LiZn2BS4 (space group Pna21) | a calculation of effective masses (r²SCAN on HSE06's structure, without spin-orbit coupling) | m*_DOS,e 0.31 m0 | density of states effective mass of holes m_dh 1.06 m0 | average effective mass of holes 0.84 m0 | smallest vertical gap to the next band up among states near the conduction band edge 0.14 eV | m*_e along the lightest axis 0.20 m0 | electron effective mass in the heaviest direction 0.47 m0
Na3O6Pr2Y (space group No. 15) | r²SCAN+rVV10 | m*_DOS,e 1.59 m0 | density of states effective mass of holes m_dh 9.46 m0 | smallest vertical gap to the next band up among states near the conduction band edge 0.00 eV | m*_e along the lightest axis 0.75 m0 | electron effective mass in the heaviest direction 1.52 m0 | absolute CBM offset between spin channels 0.00 eV
Al4O11Y4 (space group No. 1) | r²SCAN | m*_DOS,e 2.68 m0 | density of states effective mass of holes m_dh 2.19 m0 | smallest vertical gap to the next band up among states near the conduction band edge 0.54 eV | m*_e along the lightest axis 1.44 m0 | electron effective mass in the heaviest direction 4.11 m0 | absolute CBM offset between spin channels 0.00 eV
MgBe7Si8N16 (space group P1) | a calculation of effective masses (r²SCAN on HSE06's structure, without spin-orbit coupling) | m*_DOS,e 0.85 m0 | density of states effective mass of holes m_dh 4.36 m0 | average effective mass of holes 2.45 m0 | smallest vertical gap to the next band up among states near the conduction band edge 0.17 eV | m*_e along the lightest axis 0.39 m0 | electron effective mass in the heaviest direction 0.69 m0
rock-salt sodium hydride | r²SCAN+rVV10 | m*_DOS,e 1.54 m0 | density of states effective mass of holes m_dh 6.37 m0 | m*_e along the lightest axis 0.48 m0 | electron effective mass in the heaviest direction 0.48 m0 | absolute CBM offset between spin channels 0.00 eV | lowest hole effective mass in any crystal direction 1.56 m0
LiNbO3-type magnesium metagermanate | r²SCAN+rVV10 | m*_DOS,e 0.39 m0 | density of states effective mass of holes m_dh 7.14 m0 | smallest vertical gap to the next band up among states near the conduction band edge 4.87 eV | m*_e along the lightest axis 0.35 m0 | electron effective mass in the heaviest direction 0.43 m0 | absolute CBM offset between spin channels 0.00 eV
BrCl2In (space group No. 15) | r²SCAN+rVV10 | m*_DOS,e 0.49 m0 | density of states effective mass of holes m_dh 7.18 m0 | smallest vertical gap to the next band up among states near the conduction band edge 0.19 eV | m*_e along the lightest axis 0.48 m0 | electron effective mass in the heaviest direction 0.55 m0 | absolute CBM offset between spin channels 0.00 eV
TlSc3(BO3)4 (space group R32) | r²SCAN+rVV10 | m*_DOS,e 0.75 m0 | density of states effective mass of holes m_dh 11.32 m0 | smallest vertical gap to the next band up among states near the conduction band edge 3.68 eV | m*_e along the lightest axis 0.68 m0 | electron effective mass in the heaviest direction 1.06 m0 | absolute CBM offset between spin channels 0.00 eV
mercuric telluride (space group No. 154) | r²SCAN | m*_DOS,e 0.39 m0 | density of states effective mass of holes m_dh 0.90 m0 | r²SCAN mean hole effective mass m_h* 0.85 m0 | smallest vertical gap to the next band up among states near the conduction band edge 1.58 eV | m*_e along the lightest axis 0.22 m0 | electron effective mass in the heaviest direction 0.42 m0; vs expt.: HgTe (F-43m): hole mass = 0.5 m_e (density-of-states); HgTe (zincblende, F-43m): electron mass = 0.03 m_e (300 K, density-of-states)
8H-SiC (space group P63mc) | a calculation of effective masses (r²SCAN on HSE06's structure, without spin-orbit coupling) | m*_DOS,e 0.84 m0 | density of states effective mass of holes m_dh 2.12 m0 | average effective mass of holes 1.26 m0 | smallest vertical gap to the next band up among states near the conduction band edge 0.16 eV | m*_e along the lightest axis 0.35 m0 | electron effective mass in the heaviest direction 0.42 m0; vs expt.: SiC (alpha, wurtzite, P63mc): hole mass = 1 m_e (300 K); SiC (α, wurtzite, P63mc): electron mass = 0.6 m_e
Ba8Bi8AtCl39 (space group P2) | r²SCAN, without spin-orbit coupling, at 300 K | m*_DOS,e 2.22 m0 | density of states effective mass of holes m_dh 1.12 m0
dizinc titanate (space group No. 122) | r²SCAN+rVV10 | m*_DOS,e 0.54 m0 | density of states effective mass of holes m_dh 6.17 m0 | smallest vertical gap to the next band up among states near the conduction band edge 0.65 eV | m*_e along the lightest axis 0.54 m0 | electron effective mass in the heaviest direction 0.58 m0 | absolute CBM offset between spin channels 0.00 eV
α-Ga2O3 (space group R-3c) | a calculation of effective masses (r²SCAN on HSE06's structure, without spin-orbit coupling) | m*_DOS,e 0.25 m0 | density of states effective mass of holes m_dh 6.84 m0 | average effective mass of holes 1.93 m0 | smallest vertical gap to the next band up among states near the conduction band edge 3.86 eV | m*_e along the lightest axis 0.26 m0 | electron effective mass in the heaviest direction 0.26 m0; vs expt.: Ga2O3 (alpha (corundum, rhombohedral), R-3c): electron mass = 0.297 m_e (film, in the basal plane, infrared ellipsometry)
As6Ge4O24Zn (space group No. 148) | r²SCAN+rVV10 | m*_DOS,e 0.41 m0 | density of states effective mass of holes m_dh 20.90 m0 | smallest vertical gap to the next band up among states near the conduction band edge 1.93 eV | m*_e along the lightest axis 0.39 m0 | electron effective mass in the heaviest direction 0.43 m0 | absolute CBM offset between spin channels 0.00 eV
Ba3F3Hf3O8Rb (space group No. 129) | r²SCAN+rVV10 | m*_DOS,e 1.01 m0 | density of states effective mass of holes m_dh 3.10 m0 | smallest vertical gap to the next band up among states near the conduction band edge 0.00 eV | m*_e along the lightest axis 0.37 m0 | absolute CBM offset between spin channels 0.00 eV | energy separation to the next conduction band at the CBM 0.00 eV
GeLi2S4Zn (space group No. 31) | r²SCAN | m*_DOS,e 0.66 m0 | density of states effective mass of holes m_dh 2.06 m0 | smallest vertical gap to the next band up among states near the conduction band edge 0.06 eV | m*_e along the lightest axis 0.27 m0 | electron effective mass in the heaviest direction 0.87 m0 | absolute CBM offset between spin channels 0.00 eV
Nd2Ge3O9 (space group P-1) | r²SCAN, without spin-orbit coupling, at 300 K | m*_DOS,e 0.44 m0 | density of states effective mass of holes m_dh 3.71 m0
beta-copper thiocyanate (space group No. 160) | a calculation of effective masses (r²SCAN on HSE06's structure, without spin-orbit coupling) | m*_DOS,e 0.96 m0 | density of states effective mass of holes m_dh 1.76 m0 | average effective mass of holes 0.95 m0 | smallest vertical gap to the next band up among states near the conduction band edge 0.75 eV | m*_e along the lightest axis 0.66 m0 | electron effective mass in the heaviest direction 1.60 m0
K4Bi2Si2O7(CO3)2 (space group R-3m) | r²SCAN+rVV10 | m*_DOS,e 1.65 m0 | density of states effective mass of holes m_dh 3.50 m0 | smallest vertical gap to the next band up among states near the conduction band edge 0.25 eV | m*_e along the lightest axis 0.79 m0 | electron effective mass in the heaviest direction 0.92 m0 | absolute CBM offset between spin channels 0.00 eV
Ag2Al6AsP3S4 (space group Pm) | r²SCAN, without spin-orbit coupling, at 300 K | m*_DOS,e 1.33 m0 | density of states effective mass of holes m_dh 1.18 m0
K2Ba3Hf2O5ClF5 (space group P4/nmm) | r²SCAN+rVV10 | m*_DOS,e 0.80 m0 | density of states effective mass of holes m_dh 2.18 m0 | smallest vertical gap to the next band up among states near the conduction band edge 0.51 eV | m*_e along the lightest axis 0.59 m0 | absolute CBM offset between spin channels 0.00 eV | energy separation to the next conduction band at the CBM 0.53 eV
AlGa2InO6 (space group No. 15) | r²SCAN+rVV10 | m*_DOS,e 0.29 m0 | density of states effective mass of holes m_dh 5.78 m0 | smallest vertical gap to the next band up among states near the conduction band edge 3.37 eV | m*_e along the lightest axis 0.28 m0 | electron effective mass in the heaviest direction 0.31 m0 | absolute CBM offset between spin channels 0.00 eV
GaAlAs2O8 (space group P-1) | r²SCAN+rVV10 | m*_DOS,e 0.36 m0 | density of states effective mass of holes m_dh 1.43 m0 | smallest vertical gap to the next band up among states near the conduction band edge 3.26 eV | m*_e along the lightest axis 0.31 m0 | electron effective mass in the heaviest direction 0.45 m0 | absolute CBM offset between spin channels 0.00 eV
I2Na2SrTe (space group No. 129) | r²SCAN+rVV10 | m*_DOS,e 0.43 m0 | density of states effective mass of holes m_dh 0.99 m0 | smallest vertical gap to the next band up among states near the conduction band edge 0.29 eV | m*_e along the lightest axis 0.26 m0 | absolute CBM offset between spin channels 0.00 eV | energy separation to the next conduction band at the CBM 0.30 eV